Crystal	Symmetry	Functional	Remark	Result	experimental value
CdCl2-type NiI₂	R-3m	r²SCAN+D3	-	E_form -0.33 eV/atom	formation enthalpy = -22.4 kcal/mol (298 K)
chalcostibite CuSbS2	Pnma	HSE06+D3	-	mean atomic volume 19.7 Å^3/atom	volume = 20.69 Å³/atom (diffraction)
perovskite MnEuO₃	-	r²SCAN+D4	-	cell length a 5.407 angstrom; length of lattice vector b 7.663 angstrom; c-axis length 5.392 angstrom	a = 5.866, b = 7.448, c = 5.34 Å (diffraction, on the paper's own axes)
CoP3	Im-3	RPBE	-	bulk modulus B_0 141 GPa	bulk modulus = 152 GPa (skutterudite)
MAX-phase V₂GeC	-	LAK	without LO-TO splitting	highest-frequency Γ mode without LO–TO splitting 661 1/cm	-
hexagonal Ti₂CS	P6₃/mmc	rVV10	-	mean atomic volume 12.8 Å^3/atom	volume = 12.49 Å³/atom (diffraction)
monoclinic CuCdSe₂O₆	P2₁/c	PBE	-	E_form -0.83 eV/atom	-
hydrophilite (CaCl₂)	-	BEEF-vdW, with its ensemble's spread	-	E_form -2.61 eV/atom	formation enthalpy = -795.7 kJ/mol (298 K, experimental value from the JANAF tables)
cubic AgTlCs₂Br₆	Fm-3m	LDA	-	E_form -1.04 eV/atom	-
monoclinic MoAg₂I₄O₁₄	C2/c	B3LYP	-	cell length a 13.013 angstrom; length of lattice vector b 5.936 angstrom; c-axis length 18.177 angstrom; unit-cell angle β 98.02 °	-
rutile (TiO₂)	-	PET-OMat (a learned potential that was trained on PBE), at its own relaxed structure and not DFT's	-	mean atomic volume 10.7 Å^3/atom	volume = 10.39 Å³/atom (300 K, diffraction)
tetragonal CoLaGe₃	I4mm	MS2	-	net spin moment 0.00 μB per atom	-
monoclinic AsSeI	P2₁/c	BLYP	it relaxed far from the starting structure	mean atomic volume 67.8 Å^3/atom	volume = 30.09 Å³/atom (diffraction)
cubic Ag₃Ba₄Ge₂₀	Pm-3n	MS2	-	cell length a 10.782 angstrom	a = 10.84 Å (diffraction)
Fe₄CaSb₁₂ skutterudite	-	revTPSS	-	μ_spin(Fe) 0.59 μ_B	-
triclinic BaPdI₄O₁₂	P1	HSE06, corrected for spin-orbit coupling	-	E_form -0.60 eV/atom	-